Simulation summary

formula; space group; system; theory; result; lab value
ZB indium phosphide; -; -; r2SCAN meta-GGA; "unit-cell parameter a 5.907 Å; crystallographic density D_x 4.699 g/cc; ⟨d_NN⟩ 2.558 Å; average nearest-neighbor distance around In (CN = 4) 2.558 Å"; a = 5.869 Å (cubic), density = 4.78 g/cm³ (single crystal, 298 K)
HgMgO3Zn; P2/m; under uniaxial strain of -2% in the [001] direction; r2SCAN meta-GGA; "unit-cell parameter a 5.392 Å; lattice constant b 3.129 Å; cell parameter along the c axis 8.497 Å; crystallographic density D_x 7.916 g/cc; ⟨d_NN⟩ 2.044 Å; average transverse strain 0.754 %"; -
Mn2CoAl3; P4/mmm; -; r2SCAN meta-GGA; "unit-cell parameter a 2.778 Å; cell parameter along the c axis 9.904 Å; crystallographic density D_x 5.426 g/cc; ⟨d_NN⟩ 2.533 Å"; -
Ru2VZn; P4/mmm; -; r2SCAN meta-GGA; "unit-cell parameter a 2.988 Å; cell parameter along the c axis 5.957 Å; crystallographic density D_x 9.941 g/cc; ⟨d_NN⟩ 2.572 Å"; -
Al6As5P; C222; -; r2SCAN meta-GGA; "unit-cell parameter a 5.642 Å; lattice constant b 16.92 Å; cell parameter along the c axis 5.642 Å; crystallographic density D_x 3.499 g/cc; ⟨d_NN⟩ 2.426 Å; shortest bond length from Al to its first coordination sphere 2.391 Å"; -
chalcopyrite copper gallium telluride; I-42d; -; r2SCAN meta-GGA; "unit-cell parameter a 6.031 Å; cell parameter along the c axis 12.02 Å; crystallographic density D_x 5.902 g/cc; ⟨d_NN⟩ 2.590 Å"; a = 5.994 Å (chalcopyrite), density = 5.99 g/cm³ (chalcopyrite)
Si5Ge3Sn2; R3m; at 1 GPa; r2SCAN meta-GGA; "unit-cell parameter a 4.036 Å; cell parameter along the c axis 49.58 Å; crystallographic density D_x 4.243 g/cc; ⟨d_NN⟩ 2.423 Å; shortest bond length from Ge to its first coordination sphere 2.390 Å; longest Ge bond length in the first coordination shell 2.635 Å"; -
La3Zn2; I4/mmm; -; r2SCAN meta-GGA; "unit-cell parameter a 3.819 Å; cell parameter along the c axis 19.72 Å; crystallographic density D_x 6.323 g/cc; ⟨d_NN⟩ 3.210 Å; average nearest-neighbor distance around Zn (CN = 8) 3.227 Å"; -
Ga3AlAs2Sb2; P3m1; -3% biaxial strain in the (11-20) plane; DFT (PBEsol); "unit-cell parameter a 4.088 Å; cell parameter along the c axis 13.27 Å; crystallographic density D_x 5.307 g/cc; ⟨d_NN⟩ 2.479 Å; shortest bond length from Sb to its first coordination sphere 2.553 Å; longest Sb bond length in the first coordination shell 2.604 Å"; -
NO3Sr2Ta; Cmcm; -1.2% isotropic strain within the (010) plane; r2SCAN meta-GGA; "unit-cell parameter a 12.35 Å; lattice constant b 5.831 Å; cell parameter along the c axis 5.650 Å; crystallographic density D_x 6.826 g/cc; ⟨d_NN⟩ 2.125 Å; shortest bond length from Sr to its first coordination sphere 2.418 Å"; -
dihafnium nitride; R-3m; -; DFT (PBEsol); "unit-cell parameter a 3.194 Å; cell parameter along the c axis 15.39 Å; crystallographic density D_x 13.59 g/cc; ⟨d_NN⟩ 2.216 Å"; -
CSi5; P-6m2; under uniaxial strain of -3% in the [1-100] direction; r2SCAN meta-GGA; "unit-cell parameter a 3.505 Å; cell parameter along the c axis 18.14 Å; crystallographic density D_x 2.573 g/cc; ⟨d_NN⟩ 2.111 Å; shortest bond length from C to its first coordination sphere 1.922 Å; longest C bond length in the first coordination shell 2.139 Å"; -
CuW5; Cmmm; -; r2SCAN meta-GGA; "unit-cell parameter a 4.501 Å; lattice constant b 9.148 Å; cell parameter along the c axis 4.502 Å; crystallographic density D_x 17.60 g/cc; ⟨d_NN⟩ 2.696 Å; average nearest-neighbor distance around Cu (CN = 14) 2.899 Å"; -
CdO8Zn7; P3m1; -; r2SCAN meta-GGA; "unit-cell parameter a 3.265 Å; cell parameter along the c axis 21.32 Å; crystallographic density D_x 5.891 g/cc; ⟨d_NN⟩ 1.979 Å"; -
LaAlIn2O6; R-3; -; r2SCAN meta-GGA; "unit-cell parameter a 5.336 Å; cell parameter along the c axis 16.93 Å; crystallographic density D_x 5.865 g/cc; ⟨d_NN⟩ 2.035 Å"; -
NbRh; P4/mmm; -; r2SCAN meta-GGA; "unit-cell parameter a 2.852 Å; cell parameter along the c axis 3.845 Å; crystallographic density D_x 10.40 g/cc; ⟨d_NN⟩ 2.786 Å"; a = 2.842, c = 3.809 Å (diffraction)